Computed values

Q: What does DFT (r2SCAN) give for an interstitial He atom in MgSiO3 in C222_1, orthorhombic?
A: The binding energy of one added He atom is -0.36 eV, the volume that one added He atom takes up is 4.4 Å³ and the change of the cell's net moment with one He atom added is 0.00 μB.

Task: estimate the VASP (PBEsol with hybrid band edges) result for a solid solution of 10 mol% BP in BAs, Be-doped at a level of 10^18.75 cm⁻³, grown under hydrogen (10^−3 bar, 900 °C, anion share 0.25) and thermally annealed at 575 °C (remark: an upper limit).
Answer: log10 of the compensating charge per cm³ 12

Q: What does our DFT code (PBEsol) give for Si: silicon with 2 N and 1 H added, in charge state +1, structure e4abc1?
A: The energy from the start is -0.81 eV.

Q: What does r²SCAN+rVV10 give for Li2PdF4 in I4/m, tetragonal?
A: The net magnetic moment is 0.0 μB per atom.

Q: What does r²SCAN+rVV10 give for La5Ni2Ir3 in Immm, orthorhombic?
A: The work function of the lowest termination of the easiest face is 2.44 eV.

Q: What does DFT (r2SCAN) give for cubic BAs in F-43m?
A: The volume is 14 Å³ per atom.
As measured, it has a volume of 13.63 Å³/atom (diffraction).

Task: estimate the optB86b-vdW result for TaTeSe4 in Cmc21.
Answer: calculated band gap 0.0 eV

Q: What does r²SCAN+rVV10 give for Li2OsO5 in Cm?
A: The net magnetic moment is 0.0 μB per atom.

Task: estimate the the Hubbard-I limit (on PBEsol, with multiplets scaled to measurement) result for BaEuO2 in P4/nmm, tetragonal.
Answer: f ion's valence in the Hubbard-I limit 2

Q: What does DFT (r2SCAN) give for BN: monolayer hexagonal BN with 1 C, 1 N and 1 H added, structure 777c06?
A: The energy from the start is -1.07 eV.

Task: estimate the hybrid DFT (HSE06) result for reidite-type HfSiO4.
Answer: calculated least direct gap 6.90 eV

Q: What does DFT (r2SCAN) give for Pd6Ge2P in P-6?
A: The volume is 15 Å³ per atom.